Within DFT (r2SCAN), NiTaB (space group P2₁/m) is found to have a 5d-projected electron count per Ta site in the occupied bands of 3.9, an EF-referenced center of mass of the occupied Ta 5d partial DOS of -3.52 eV, a 3d-projected electron count per Ni site in the occupied bands of 8.7, an EF-referenced center of mass of the occupied Ni 3d partial DOS of -2.95 eV, a 2p-projected electron count per B site in the occupied bands of 2.8 and an EF-referenced center of mass of the occupied B 2p partial DOS of -4.08 eV.
Within DFT (r2SCAN), lithium oxalate (space group P2₁/c) is found to have a formation energy of -1.7 eV/atom. As measured, it has a formation enthalpy of -1375 kJ/mol (powder, 298.15 K, solution calorimetry).
Ca2Pd4GaGe3 (space group P-4m2) was studied in DFT (r2SCAN), where its spectral width of the hyperbolic regime equals 0.00 eV and its average interband ε₂ between 800 and 2500 nm equals 39.
Within DFT (r2SCAN), Zn₉Hf₂Sc (space group R3̄m) is found to have a size of the Hf NMR quadrupolar coupling CQ of 693 MHz and a maximum hafnium nuclear quadrupole resonance (NQR) frequency of 149 MHz.
Within r2SCAN+rVV10, Cs₃Sb₂Br₃Cl₆ (space group P3̄m1) is found to have a barycentre of the filled part of the Br 4p band referenced to the valence band edge Ev of -2.48 eV, a 3p-projected electron count per Cl site in the occupied bands of 5.5 and a barycentre of the filled part of the Cl 3p band referenced to the valence band edge Ev of -3.06 eV.
Within DFT (r2SCAN), WHoO₄Br (space group P1̄) is found to have a shear modulus of 26.3 GPa, a tensile modulus of 68.6 GPa, a Poisson ratio (ν) of 0.30, a theoretical density of 6.61 g cm⁻³, a bulk modulus (K) of 57.4 GPa and a universal anisotropy index (5G_V/GR + KV/KR − 6) of 1.4.
Within hybrid DFT (HSE06), zirconium trichloride (space group C2/m) is found to have a calculated E_gap of 1.3 eV.
CrNiBiO₅ (space group P1̄) was studied in r2SCAN+U, where its mean atoms-in-molecules (AIM) basin volume for Bi equals 19.6 Å^3, its mean atoms-in-molecules (AIM) basin volume for Ni equals 8.9 Å^3, its mean atoms-in-molecules (AIM) basin volume for Cr equals 7.7 Å^3 and its mean atoms-in-molecules (AIM) basin volume for O equals 13.6 Å^3.